crystal  space group  functional  volume [Å³ per atom]  experimental value
TiCo4Ga3  I4/mmm  DFT (r2SCAN)  12.0  -
KH₂PO₃S  Cm  HSE06+D3  13.9  volume 14.40 Å³/atom (293 K, diffraction)
Sr3Ag2  R-3  r2SCAN+rVV10  34.9  volume 35.54 Å³/atom (diffraction)
NiAs-type FeSb  P63/mmc  DFT (r2SCAN)  18.5  -
Hf2TaMn3  P-3m1  DFT (r2SCAN)  15.1  -
Bi3InTa4O16  P2  hybrid DFT (HSE06)  13.5  -
Ta₃In  P4/mmm  optB86b-vdW  18.6  -
NdBiAl₂O₆  Imm2  r2SCAN+rVV10  10.6  -